Compound & Symmetry & Case & Method & E$_{f}$ [eV atom⁻¹] & experiment \\
\hline
AuGaS$_{2}$ & Ibam, orthorhombic & - & r2SCAN+rVV10 & -0.54 & - \\
Mn2Sc2Se5 & C2/c & - & r2SCAN+rVV10 & -1.48 & - \\
Al$_{2}$MoSe$_{4}$ & P1, triclinic & - & r2SCAN+rVV10 & -0.79 & - \\
ScS & P63/mmc & - & r2SCAN+rVV10 & -2.10 & ScS (Fm-3m): formation enthalpy -413 kJ/mol (powder, 298 K, mass-loss Knudsen effusion) \\
LaVMnB$_{6}$ & Imm2, orthorhombic & - & r2SCAN meta-GGA & -0.61 & - \\
SbTe$_{2}$ & C2/m, monoclinic & NSP calculation & r2SCAN+rVV10 & -0.07 & - \\
Cu$_{2}$Mn$_{4}$WTe$_{8}$ & P$\bar{4}$2m, tetragonal & - & r2SCAN+rVV10 & -0.31 & - \\
Hf$_{6}$FeSb$_{2}$ & P$\bar{6}$2m, hexagonal & - & r2SCAN meta-GGA & -0.44 & - \\
MnVBO$_{4}$ & Pnma, orthorhombic & - & r2SCAN+U & -2.46 & - \\
RbFeSiO$_{4}$ & I$\bar{4}$, tetragonal & - & r2SCAN+U & -2.40 & - \\
Ni2SnO5 & P2/m & - & r2SCAN+U+rVV10 & -1.31 & - \\
Mn$_{2}$Ga$_{6}$P & Pmm2, orthorhombic & - & r2SCAN meta-GGA & -0.15 & - \\
V$_{3}$Ni$_{2}$Si & Fd$\bar{3}$m, cubic & - & DFT (PBEsol) & -0.33 & - \\
ZnSc$_{2}$CrO$_{6}$ & C2/c, monoclinic & - & r2SCAN+U & -2.85 & - \\
InAlSn3N4 & P3m1 & - & r2SCAN+rVV10 & -0.34 & - \\
NdCo2In & Pmma & - & r2SCAN meta-GGA & -0.24 & - \\
W2Au3P5 & Pmn21 & - & r2SCAN+rVV10 & -0.16 & - \\
FeIn$_{2}$Se$_{3}$S & P6$_{3}$/mmc, hexagonal & - & r2SCAN+rVV10 & -0.57 & - \\
Zr$_{8}$NbPb$_{3}$C$_{6}$ & P6$_{3}$/mcm, hexagonal & - & r2SCAN meta-GGA & -0.83 & - \\
Zr$_{2}$TiN$_{4}$ & Pbam, orthorhombic & - & r2SCAN meta-GGA & -1.72 & - \\
Sc$_{2}$VTe$_{5}$ & C2/m, monoclinic & - & r2SCAN+rVV10 & -1.06 & - \\
Tb2FeGa8 & P4/mmm & - & r2SCAN meta-GGA & -0.45 & - \\
NbSbSe$_{4}$ & P2/c, monoclinic & - & r2SCAN+rVV10 & -0.60 & - \\
W$_{5}$AuBi & P2/m, monoclinic & - & r2SCAN meta-GGA & 0.07 & - \\
HfNbNi$_{2}$ & P2$_{1}$/m, monoclinic & - & r2SCAN meta-GGA & -0.30 & - \\
hexagonal Sc$_{3}$In & - & - & r2SCAN meta-GGA & -0.38 & - \\
La$_{2}$PdIrO$_{6}$ & P$\bar{1}$, triclinic & - & r2SCAN meta-GGA & -2.23 & - \\
Ga$_{4}$O$_{5}$ & C2/m, monoclinic & - & r2SCAN meta-GGA & -1.90 & - \\
Na2Co2WO6 & R3m & - & r2SCAN+U & -1.83 & - \\
AuInHfO5 & C2/m & - & r2SCAN meta-GGA & -1.92 & - \\
Cd$_{4}$AlPTe$_{4}$ & P2$_{1}$, monoclinic & - & r2SCAN+rVV10 & -0.50 & - \\
Cu5InTe4 & P-1 & - & r2SCAN+rVV10 & -0.14 & - \\